crystal	symmetry	case	theory	remark	result	experiment
cubic HfRuSn	F-43m, #216	-	HSE	-	heat of formation -0.4 eV/atom	-
tetragonal InMgPdTi	P4mm, #99	-	AM05	-	calculated energy gap 0.0 eV	-
tetragonal GeMn4Pd4	I4/mmm, #139	in the unit cell of Ag4Pd4Ge	PET-OMat-S (machine-learned potential)	-	wavenumber of the lowest-lying optical phonon at the Brillouin zone centre (negative if imaginary) 61.95 cm^-1	-
hexagonal Br2FLa	P63/mmc, #194	uniaxial strain ε = -1.5% along [11-20]	rVV10	without LO-TO splitting	top zone-centre optical mode 315 cm^-1	-
rhombohedral iron carbodiimide (FeCN2)	R-3m, #166	-	PBEsol+SOC	-	net magnetic moment μ 0.0 μB per atom	-
tetragonal InN4Sc2Y	I-4m2, #119	-	GGA-PBEsol	-	heat of formation -1.4 eV/atom	-
cubic Co2FeZn	Fm-3m, #225	-	RPA@PBEsol	doubtful: it includes the strain energy of another functional's geometry	heat of formation -0.1 eV/atom	-
orthorhombic boron nitride (BN)	Fmm2, #42	(010) biaxial strain, ε = +1%	r2SCAN+rVV10	-	mean atomic volume 9 Å³/atom	unstrained BN (F-43m): volume = 5.91 Å³/atom (diffraction)
orthorhombic TiW2	Cmcm, #63	-	r²SCAN	without LO-TO splitting	top zone-centre optical mode 284 cm^-1	-
L12 AlCu3	Pm-3m, #221	-	GGA-PBEsol	-	density of states within about 0.2 eV of the Fermi energy 0.298 states/eV per atom; average Fermi velocity 10.54 10⁵ m/s; isotropically averaged Drude plasma energy 8.883 eV; (ρλ)_avg over directions 6.948 10⁻¹⁶ Ω m²	-
tetragonal CoCr6MnSn4	I4mm, #107	-	PBEsol+DMFT	-	largest long-lived d-shell local moment in the paramagnetic state 1.605 μ_B; max. instantaneous d moment 2.484 μ_B; quasiparticle mass renormalisation 2.226	-
triclinic Br4CsI2In2Y	P1, #1	-	GGA-PBEsol	doubtful: the cell and its end members may not have kept one structure	mixing enthalpy with respect to R3 CsYIn2Br6 and R3 CsYIn2I6 -2.009 meV per atom	-
trigonal As2Mn2Sr	P-3m1, #164	in the unit cell of SrMn2P2	GGA-PBEsol	-	density of states within about 0.2 eV of the Fermi energy 0.669 states/eV per atom; spin polarisation of the electronic states near the Fermi level 26.17 %; maximum atom-resolved spin moment 1.907 μ_B	unstrained As2Mn2Sr (trigonal CaAl2Si2-type, P-3m1): ordered moment = 3.6 μB (for Mn, neutron diffraction)
rhombohedral Al2As3In5P4	R3m, #160	(0001) biaxial strain, ε = +1.6%	HSE	-	mean atomic volume 26 Å³/atom	-
tetragonal Ba2MnO2P2Zn2	I4/mmm, #139	in the unit cell of Ba2MnZn2As2O2	PET-OMat-S (machine-learned potential)	without LO-TO splitting	top zone-centre optical mode 407 cm^-1	-
rhombohedral C2LiLuO6	R-3, #148	-	r²SCAN	without LO-TO splitting	top zone-centre optical mode 1448 cm^-1	-
rhombohedral ordered Sn0.3Ge0.3Si0.4	R3m, #160	-	GGA-PBEsol	-	wavenumber of the lowest-lying optical phonon at the Brillouin zone centre (negative if imaginary) 35.15 cm^-1	-
hexagonal AsC2GaTi4	P-6m2, #187	-	LAK	doubtful: it includes the strain energy of another functional's geometry	heat of formation -0.8 eV/atom	-
orthorhombic CuLa2Zn	Amm2, #38	-	HSE	-	heat of formation -0.2 eV/atom	-
trigonal Cu2NaTe2Tl	P-3m1, #164	-	GGA-PBEsol	-	directionally averaged hole effective mass (harmonic mean) 0.410 m₀; Hill-averaged shear modulus GH 18.02 GPa; Young's modulus E in the Hill approximation 46.77 GPa; C11 100.4 GPa; C12 54.08 GPa	-
triclinic BrClHfSe2	P1, #1	-	r2SCAN+D3(BJ)	-	mean Br–neighbor distance (2 nearest neighbors) 2.736 angstrom	-
HfZr3O8	I-42m	-	HSE06+BSE	-	refractive index at 589 nm including excitonic effects 2.289	-
tetragonal EuIO4P2	P4/mmm, #123	-	GGA-PBEsol	without LO-TO splitting	top zone-centre optical mode 497 cm^-1	-
trigonal O6PbRuTe	P312, #149	(0001) biaxial strain, ε = -1%	r²SCAN	-	maximum atom-resolved spin moment 1.263 μ_B; strain energy per atom 2.549 meV per atom; average in-plane stress (tensile positive) -2.860 GPa	-
monoclinic Cl2F4InTl	C2/m, #12	-	r²SCAN	without LO-TO splitting	top zone-centre optical mode 477 cm^-1	-
monoclinic AgCuGa2S3Te	Cm, #8	-	GGA-PBEsol	-	heat of formation -0.4 eV/atom	-
cubic AgCaLaMg	F-43m, #216	-	GGA-PBEsol	-	calculated energy gap 0.0 eV	-
trigonal lanthanum yttrium oxide (LaYO3)	P-3m1, #164	7.5 GPa	HSE	-	calculated Eg^dir 5.479 eV	-
ScZn3	Fm-3m	-	r²SCAN	-	calculated energy gap 0.0 eV	-
orthorhombic calcium gallate (CaGa2O4)	Cmcm, #63	-	r²SCAN	-	wavenumber of the lowest-lying optical phonon at the Brillouin zone centre (negative if imaginary) -38.93 cm^-1; mean electronic dielectric constant ε∞ 4.051; directionally averaged long-wavelength refractive index 2.013	CaGa2O4 (phase not stated): refractive index = 1.751 (at 589 nm, least principal value)
trigonal Al2NP	P3m1, #156	-	MACE-MPA-0 (machine-learned potential)	without LO-TO splitting	top zone-centre optical mode 717 cm^-1	-
trigonal As3In4N	P3m1, #156	-	GGA-PBEsol	-	density of states within about 0.2 eV of the Fermi energy 0.102 states/eV per atom	-